According to DFT (PBEsol), ordered Cd0.5Zn0.5WO4 (space group P2) (+1.6% biaxial strain in the (100) plane) has a volume of 12 Å³ per atom.

According to MACE-MPA-0 (machine-learned potential), PbSrHf2O6 (lead strontium hafnium oxide) (space group Pmm2) has a volume of 14 Å³ per atom.

At the DFT (PBE) level, As1 Ga1 P1 Tl1 (space group Pmm2) (+0.75% biaxial strain in the (001) plane) shows a volume of 26 Å³ per atom.

At the DFT (PBEsol) level, MgGaP2C2 (space group Pmm2) shows a volume of 17 Å³ per atom.

According to WC, paraelectric lithium metaniobate (space group R-3c) has a volume of 11 Å³ per atom. Experiment gives LiNbO3 (R-3c) a volume of 10.29 Å³/atom (diffraction).

According to DFT (PBEsol), Mn3O4 (manganomanganic oxide) (space group I4_1/amd) (+2% biaxial strain in the (100) plane) (remark: not the ground state) has a volume of 11 Å³ per atom. Experiment gives unstrained Mn3O4 (I41/amd) a volume of 11.25 Å³/atom (295 K, diffraction).

According to MACE-MPA-0 (machine-learned potential), ScIn2AlO6 (scandium indium aluminum oxide) (space group R3) (+2% uniaxial strain along [0001]) has a volume of 12 Å³ per atom.

According to MEAM (force field), MnFeCo2Ni4 intermetallic (space group Pmm2) (-1% uniaxial strain along [100]) has a volume of 11 Å³ per atom.

At the MACE-MPA-0 (machine-learned potential) level, IrPtO4 (iridium platinum oxide) (space group Cmmm) (+1% uniaxial strain along [100]) shows a volume of 11 Å³ per atom.

At the rev-vdW-DF2 level, hexagonal GST225 (space group P-3m1) (-1% uniaxial strain along [1-100]) shows a volume of 30 Å³ per atom.

According to MACE-MPA-0 (machine-learned potential), HfGa intermetallic (space group P-6m2) has a volume of 20 Å³ per atom. Measurements on HfGa (Pbcm) find a volume of 18.35 Å³/atom (diffraction).

According to DFT (LDA), RbGaCuAs2 (space group P-4m2) has a volume of 25 Å³ per atom.

At the MACE-MPA-0 (machine-learned potential) level, Sc2InGaO6 (space group R3) shows a volume of 12 Å³ per atom.

According to AM05, HfSi2 (hafnium disilicide) (space group Fm-3m) has a volume of 20 Å³ per atom. Experiment gives HfSi2 (Cmcm) a volume of 16.23 Å³/atom (diffraction).

According to SevenNet-0 (machine-learned potential), Ca2ZrTiO6 (space group P4mm) (remark: doubtful: it relaxed to a cell whose proportions differ from the given one's by over 8%) has a volume of 14 Å³ per atom.

At the DFT (PBE) level, ordered PbZr0.5Ti0.5O3 (space group R3m) shows a volume of 14 Å³ per atom.

According to DFT (PBEsol), NaTaS3 (sodium tantalum sulfide) (space group Amm2) has a volume of 22 Å³ per atom.

According to PET-OMAD-S (machine-learned potential), HfZrN2 (space group P-6m2) (+1.6% biaxial strain in the (0001) plane) has a volume of 12 Å³ per atom.

According to PET-OMAD-S (machine-learned potential), In1 Sb1 (space group C2/m) has a volume of 26 Å³ per atom. Measurements on In1 Sb1 (F-43m) find a volume of 33.98 Å³/atom (diffraction).

According to DFT (PBEsol), Ge5 Pb1 Si3 Sn1 (space group P1) has a volume of 24 Å³ per atom.

According to DFT (LDA), ZnTe (zinc telluride) (space group P6_3mc) (+0.5% uniaxial strain along [0001]) has a volume of 28 Å³ per atom. In experiments on unstrained ZnTe (F-43m), the volume is 28.08 Å³/atom (diffraction).

At the DFT (PBE) level, CuAu-ordered In0.5Ga0.5Sb (space group P-4m2) shows a volume of 33 Å³ per atom.

According to r²SCAN+rVV10, ordered AgTa0.5Nb0.5O3 (space group R-3) has a volume of 12 Å³ per atom.

According to rigid-ion Morse (force field), ZrGeO4 (space group I-4m2) (-1.5% biaxial strain in the (110) plane) (remark: doubtful: it relaxed to a cell whose proportions differ from the given one's by over 8%) has a volume of 12 Å³ per atom. Experimentally, unstrained ZrGeO4 (I41/a) has a volume of 10.41 Å³/atom (diffraction).

According to PET-OMat-S (machine-learned potential), NiMo2 intermetallic (space group Fm-3m) has a volume of 16 Å³ per atom.

At the rVV10 level, B2 In1 N3 (space group R32) shows a volume of 14 Å³ per atom.

According to DFT (PBE), HfNbO4 (space group P21) has a volume of 11 Å³ per atom.

At the MACE-MPA-0 (machine-learned potential) level, RhCo intermetallic (space group Fd-3m) shows a volume of 13 Å³ per atom.

According to DFT (PBEsol), As4 Co1 Sc2 Si1 (space group P-6m2) has a volume of 23 Å³ per atom.

At the PET-OMat-S (machine-learned potential) level, In2GaAl3P6 (indium gallium aluminum phosphide) (space group Cm) (+2% uniaxial strain along [010]) shows a volume of 23 Å³ per atom.

According to DFT (PBEsol), ordered W0.75Mo0.25O3 (space group P4/mmm) (-3% uniaxial strain along [001]) has a volume of 13 Å³ per atom.

According to Stillinger-Weber (force field), ordered Cd0.375Zn0.625S (space group P3m1) (+2% uniaxial strain along [1-100]) has a volume of 22 Å³ per atom.